First-principles data

## ZnSe
LDA results
remark: without LO-TO splitting
highest Γ-point phonon frequency: 221 cm-1
measured: highest zone-centre phonon = 205 cm⁻¹ (zinc blende, powder, 300 K, Raman scattering)